{"formula": "RuMo2Nb3", "sg": "No. 123", "xc": "MS0", "cell volume per atom [Å³/atom]": 16.3}
{"formula": "RbKAg2Te2", "sg": "P-3m1", "xc": "WC", "cell volume per atom [Å³/atom]": 32.3}
{"formula": "In4N3As", "sg": "No. 156", "xc": "BEEF-vdW", "cell volume per atom [Å³/atom]": 19.2}
{"formula": "Pt4NbV3", "sg": "I4/mmm", "xc": "optPBE-vdW", "cell volume per atom [Å³/atom]": 15.0}
{"formula": "ordered BeS0.5Se0.5", "sg": "No. 115", "case": "under biaxial strain of +2% in the (100) plane", "xc": "vdW-DF3-opt2", "cell volume per atom [Å³/atom]": 16.2}
{"formula": "WO3", "sg": "No. 113", "case": "under biaxial strain of -0.75% in the (001) plane", "lab value": "unstrained WO3 (P21/c): volume 13.22 Å³/atom (diffraction)", "xc": "WC", "cell volume per atom [Å³/atom]": 13.9}
{"formula": "ZrRuTe", "sg": "F-43m", "case": "+2.4% uniaxial strain along [111]", "xc": "DFT (LDA)", "cell volume per atom [Å³/atom]": 20.2}
{"formula": "ordered PbSe0.8Te0.2", "sg": "No. 12", "xc": "DFT (LDA)", "cell volume per atom [Å³/atom]": 28.0}
{"formula": "GaO", "sg": "I4/mmm", "xc": "MACE-MPA-0+D3(BJ) (machine-learned potential)", "cell volume per atom [Å³/atom]": 13.6}
{"formula": "ordered In0.8Ga0.2P", "sg": "No. 82", "case": "[100] axis strained uniaxially by -3%", "xc": "DFT (LDA)", "cell volume per atom [Å³/atom]": 23.5}
{"formula": "delta′-Ti2N", "sg": "I41/amd", "case": "-1% biaxial strain in the (001) plane", "lab value": "unstrained Ti2N (I41/amd): volume 12.58 Å³/atom (diffraction)", "xc": "PET-OMat-S (machine-learned potential)", "cell volume per atom [Å³/atom]": 12.6}
{"formula": "Ag2CdSiSe4", "sg": "I-42m", "xc": "HSEsol", "cell volume per atom [Å³/atom]": 24.9}
{"formula": "paramontroseite VO2", "lab value": "volume 11.21 Å³/atom (diffraction)", "xc": "DFT-PBEsol", "cell volume per atom [Å³/atom]": 10.4}
{"formula": "IrPtMo5Nb", "sg": "No. 25", "xc": "optB88-vdW", "cell volume per atom [Å³/atom]": 16.0}
{"formula": "Zn4Pt2Rh", "sg": "No. 139", "xc": "PET-OMat-S (machine-learned potential)", "remark": "doubtful: it relaxed to a cell whose proportions differ from the given one's by over 8%", "cell volume per atom [Å³/atom]": 15.8}
{"formula": "InGa4PAs4", "sg": "R3m", "case": "at 1 GPa", "xc": "r2SCAN+D4", "cell volume per atom [Å³/atom]": 22.8}